First-principles data

| compound | space group | functional | unit-cell parameter a [Å] | lattice parameter c [Å] | mass per unit volume [g/cm³] | mean nearest-neighbor separation [Å] | shortest interatomic contact [Å] | lab value |
|---|---|---|---|---|---|---|---|---|
| α-GeTe | R3m | DFT-PBEsol | 4.156 | 10.44 | 6.385 | 2.827 | 2.827 | a = 4.173, c = 10.691 Å (300 K, diffraction), density = 6.2 g/cm³ (approximate) |